TeCl3 in Cm, at p = 2 GPa
functional: r²SCAN+rVV10
cell volume per atom: 26 A^3/atom

GeS2 in P3_121, (0001) in-plane biaxial strain of -1.5%
functional: DFT-PBEsol
cell volume per atom: 22 A^3/atom
lab value: unstrained GeS2 (I-42d): volume = 22.88 Å³/atom (diffraction)

Ni2CuIn in I4/mmm
functional: MS-B86bl
cell volume per atom: 13 A^3/atom

SnHfSi2O7 in C2
functional: optPBE-vdW
cell volume per atom: 13 A^3/atom

CsNaOsO4 in I-4
functional: HISS+SOC
cell volume per atom: 24 A^3/atom

Ti2Se in P6_3/mmc
functional: DFT-r2SCAN
cell volume per atom: 18 A^3/atom
lab value: Ti2Se (Pnnm): volume = 16.46 Å³/atom (diffraction)

PbGe2Si5 in Cm
functional: DFT (LDA)
cell volume per atom: 22 A^3/atom

LuCuOS in P4/nmm, at p = 5 GPa
functional: DFT-PBEsol
cell volume per atom: 14 A^3/atom

RhPdO2 in R-3m, -2% uniaxial strain along [11-20]
functional: DFT-HSE06
cell volume per atom: 12 A^3/atom

3R-CuInO2, +1% [0001] uniaxial strain
functional: PET-MAD-S 1.6+D3(BJ) (machine-learned potential)
cell volume per atom: 14 A^3/atom
lab value: unstrained CuInO2 (R-3m): volume = 13.60 Å³/atom (diffraction)

rock-salt ZrN in Fm-3m, -1.5% [111] uniaxial strain
functional: vdW-DF3-opt1
cell volume per atom: 12 A^3/atom
lab value: unstrained ZrN (Fm-3m): volume = 11.99 Å³/atom (diffraction)

Hf2Ti2CN3 in Pmmm
functional: DFT-r2SCAN
cell volume per atom: 11 A^3/atom

Sr2MnO3 in Immm
functional: rigid-ion Morse (force field)
remark: doubtful: it relaxed to a cell whose proportions differ from the given one's by over 8%
cell volume per atom: 16 A^3/atom

Dy4Pt4BiSb3 in P-43m
functional: DFT-PBEsol
cell volume per atom: 24 A^3/atom

In4Al3As2Sb5 in R3m, +1% [0001] uniaxial strain
functional: DFT-PBEsol
cell volume per atom: 31 A^3/atom

KRbTe in F-43m
functional: PET-OMAD-S (machine-learned potential)
cell volume per atom: 47 A^3/atom